{"compound": "Mo₃WSe₈", "space_group": "Imm2, no. 44", "method": "r2SCAN+rVV10", "formation enthalpy [eV atom⁻¹]": -0.72}
{"compound": "NiH₂O₂", "system": "sheet", "method": "HSE06", "net spin moment [μB/atom]": 0.40}
{"compound": "AsNbO₄", "space_group": "Cmmm, no. 65", "method": "PBEsol", "density [g/cm3]": 5.407, "mean NN distance [Å]": 2.000, "unit-cell edge length a [Å]": 6.711, "lattice parameter b [Å]": 6.844, "lattice constant c [Å]": 3.100, "mean As-site bond distance (CN = 6) [Å]": 2.101}
{"compound": "antiperovskite Co₃GaN", "method": "LDA", "electronic density of states near the Fermi level (within about 0.2 eV) [states/eV per atom]": 0.885, "electron spin polarization in an energy window around EF [%]": -10.98, "highest spin moment of any atom [μ_B]": 0.637}
{"compound": "PbI4", "space_group": "P-43m", "method": "LDA", "volume per atom [Å³ per atom]": 40.2}
{"compound": "Ni₂Ge₃", "space_group": "P-3m1, no. 164", "method": "PET-OMat-S (machine-learned potential)", "remark": "doubtful: it relaxed to a cell whose proportions differ from the given one's by over 8%", "volume per atom [Å³ per atom]": 15.0}
{"compound": "fcc Co", "method": "optB86b-vdW", "C12 [GPa]": 185.3, "C44 [GPa]": 154.9, "highest spin moment of any atom [μ_B]": 1.631, "lab value": "C12 = 160 GPa (298 K), C44 = 92 GPa (298 K); Co (cubic close-packed (fcc), nanocrystalline, Fm-3m): ordered moment = 1.8 μB (film, 21.6 nm, for Co, 300 K, SQUID magnetometry)"}
{"compound": "TiO2", "space_group": "P42/nmc", "system": "at 7.5 GPa", "method": "PBEsol", "calculated Eg^dir [eV]": 2.421, "lab value": "TiO2 (anatase, I41/amd) at ambient pressure: smallest direct gap = 3.5 eV"}
{"compound": "PbGe4Se2Te3", "space_group": "Cm", "method": "PBEsol", "remark": "doubtful: the gap is so narrow that the bands may be inverted", "harmonic mean of the directional hole effective masses [m0]": 0.076}
{"compound": "LuY₂N₃", "space_group": "P-3m1, no. 164", "method": "MS2", "remark": "doubtful: it includes the strain energy of another functional's geometry", "formation enthalpy [eV atom⁻¹]": -1.89}
{"compound": "MgSnN₂", "space_group": "P3m1, no. 156", "method": "RPBE", "remark": "without LO-TO splitting", "maximum zone-center phonon frequency (no LO-TO splitting) [cm⁻¹]": 623}
{"compound": "Ti₃Ag", "space_group": "Pm-3m, no. 221", "method": "PBEsol", "formation enthalpy [eV atom⁻¹]": 0.07}
{"compound": "PdCo₂P₂O₈", "space_group": "P2₁/c, no. 14", "method": "r2SCAN", "calculated Eg sampled on the k-grid (possibly larger than the full-zone gap, set to 0 when less than 0.1 eV) [eV]": 1.02}
{"compound": "Ba6SiGeO10", "space_group": "I-42m", "system": "-1% biaxial strain in the (110) plane", "method": "r2SCAN", "volume per atom [Å³ per atom]": 16.8}
{"compound": "TaRuRhCo", "space_group": "Pmmm, no. 47", "system": "at p = 7.5 GPa", "method": "LDA", "electronic density of states near the Fermi level (within about 0.2 eV) [states/eV per atom]": 0.926, "average vF [10⁵ m/s]": 3.819}
{"compound": "Fe₂CoNiB₄", "space_group": "Pm, no. 6", "method": "PET-OMat-S (machine-learned potential)", "formation enthalpy [eV atom⁻¹]": -0.33}
{"compound": "wurtzite MnO", "system": "ferromagnetic (11-20) planes stacked antiferromagnetically", "method": "LAK", "net spin moment [μB/atom]": 0.00}
{"compound": "RhPtAl2", "space_group": "P4/mmm", "system": "-2.25% biaxial strain in the (001) plane, other dimensions held", "method": "PW91", "electronic density of states near the Fermi level (within about 0.2 eV) [states/eV per atom]": 0.454, "average vF [10⁵ m/s]": 5.276, "strain energy Es [meV per atom]": 20.18, "mean in-plane stress σ∥ (positive = tensile) [GPa]": -10.44}
{"compound": "AlB₅N₆", "space_group": "P-62m, no. 189", "method": "r2SCAN", "remark": "doubtful", "me* [m0]": 0.77}
{"compound": "TaSe₂", "system": "sheet", "method": "r2SCAN", "work function Φ [eV]": 4.73}
{"compound": "Cs₂CoSe₂", "space_group": "Ibam, no. 72", "method": "HSE03", "remark": "not the ground state", "net spin moment [μB/atom]": 0.60}
{"compound": "PbSiN₂", "space_group": "P3m1, no. 156", "method": "MACE-MPA-0+D3(BJ) (machine-learned potential)", "remark": "without LO-TO splitting", "maximum zone-center phonon frequency (no LO-TO splitting) [cm⁻¹]": 829}
{"compound": "Cd₃HgSe₂Te₂", "space_group": "Pmm2, no. 25", "system": "under biaxial strain of -3% in the (001) plane", "method": "PBE+D3", "remark": "doubtful: the gap is so narrow that the bands may be crossed or inverted", "calculated Eg [eV]": 0.11}
{"compound": "antiperovskite Mn3InC", "space_group": "Pm-3m", "method": "PW91", "net spin moment [μB/atom]": 1.15}
{"compound": "MoCrS₂Se₂", "space_group": "P3m1, no. 156", "system": "under biaxial strain of -1.2% in the (0001) plane", "method": "GW (G₀W₀@PBEsol)", "calculated Eg [eV]": 0.87}
{"compound": "MgFeNi4O8", "space_group": "F-43m", "method": "PBE+U", "net spin moment [μB/atom]": 0.00}
{"compound": "Ti2WMoSi4", "space_group": "Pm", "system": "+3% biaxial strain in the (001) plane, other dimensions held", "method": "PBE", "electronic density of states near the Fermi level (within about 0.2 eV) [states/eV per atom]": 0.488, "strain energy Es [meV per atom]": 31.34, "mean in-plane stress σ∥ (positive = tensile) [GPa]": 11.16}
{"compound": "Mo₄S₃Te₅", "space_group": "Pm, no. 6", "method": "rev-vdW-DF2", "electronic density of states near the Fermi level (within about 0.4 eV) [states/eV per atom]": 0.368}
{"compound": "Mg₃CrAl₉Si₅", "space_group": "P-62m, no. 189", "method": "PBE", "volume per atom [Å³ per atom]": 17.1}
{"compound": "TaNbC2", "space_group": "P4/mmm", "system": "+1.5% uniaxial strain along [110], other dimensions held", "method": "WC+SOC", "electronic density of states near the Fermi level (within about 0.2 eV) [states/eV per atom]": 0.347, "average vF [10⁵ m/s]": 8.300}
{"compound": "PtCuAl₂", "space_group": "P4/mmm, no. 123", "method": "PBEsol", "volume per atom [Å³ per atom]": 13.6}
{"compound": "K₂SeBr₆", "space_group": "Fm-3m, no. 225", "system": "+2% [111] uniaxial strain", "method": "PBE", "strain energy Es [meV per atom]": 0.480, "uniaxial stress (tension positive) [GPa]": 0.305}